PBEsol run on BaMg2Sb2 (I4/mmm) finished: atomic volume = 29.8 A^3/atom; vs measured: BaMg2Sb2 (P-3m1): volume 31.92 Å³/atom (diffraction)
SevenNet-0+D3(BJ) (machine-learned potential) run on Ga2AlInSe2S2 (P3m1), 1 + 1 superlattice finished: atomic volume = 24.0 A^3/atom
r2SCAN run on Zr3Cu2In (P4/mmm) finished: atomic volume = 18.9 A^3/atom
r2SCAN run on MgZnSn2Sb4 (I-4), 1:1 superlattice finished: atomic volume = 33.1 A^3/atom
r2SCAN run on Na2RhSbSe4 (P21/m), 2:2 superlattice finished: atomic volume = 23.4 A^3/atom
r2SCAN+D3(BJ) run on CuSF (C2/m) finished: atomic volume = 14.3 A^3/atom
MACE-MPA-0 (machine-learned potential) run on GaAlO3 (R3c) finished: atomic volume = 9.3 A^3/atom
HSE06 run on BaCaZrPbO6 (Cm), 1 + 1 superlattice finished: atomic volume = 14.2 A^3/atom
HSE06 run on Fe4Ti2SiGe (P4/mmm), 1:1 superlattice finished: atomic volume = 11.4 A^3/atom
SevenNet-0 (machine-learned potential) run on Al6N3P2As (Pm) finished: atomic volume = 15.1 A^3/atom
MACE-MPA-0 (machine-learned potential) run on Mn2FeCo (Amm2), 1 + 1 superlattice finished: atomic volume = 10.7 A^3/atom
SOGGA run on Ag2CuNiIn4 (P-6m2), 1 + 1 superlattice finished: atomic volume = 17.9 A^3/atom
PET-OMat-S (machine-learned potential) run on Ti3Ge (Cmcm) finished: atomic volume = 16.1 A^3/atom
PET-OMAD-S (machine-learned potential) run on Hf4Ir3Rh3 (Cmme), 2:2 superlattice finished: atomic volume = 16.5 A^3/atom
WC run on Hg3ZnS2Te2 (P3m1) finished: atomic volume = 28.3 A^3/atom
HSE06+D3(BJ) run on TaWS4 (R3m), 1:1 superlattice finished: atomic volume = 17.3 A^3/atom